α-Ta2C in P-3m1 | DFT (LDA) | volume: 13 Å³ per atom [measured: volume = 13.77 Å³/atom (293 K, diffraction)]